| Crystal | Space group | Case | Theory | Mean atomic volume [Å³/atom] | lab value |
|---|---|---|---|---|---|
| tetragonal Fe2O6SrZr | P4/mmm | pressure: 9 GPa | rigid-ion Morse (force field) | 10.7 | - |
| hexagonal NbS4W | P-6m2 | - | r2SCAN+rVV10 | 18.9 | - |
| cubic perovskite CdF3K | - | - | r2SCAN meta-GGA | 16.9 | CdF3K (Pnma): volume = 16.13 Å³/atom (diffraction) |
| tetragonal FeS | P4/nmm | - | PBE+D3(BJ) | 15.6 | volume = 16.98 Å³/atom (diffraction) |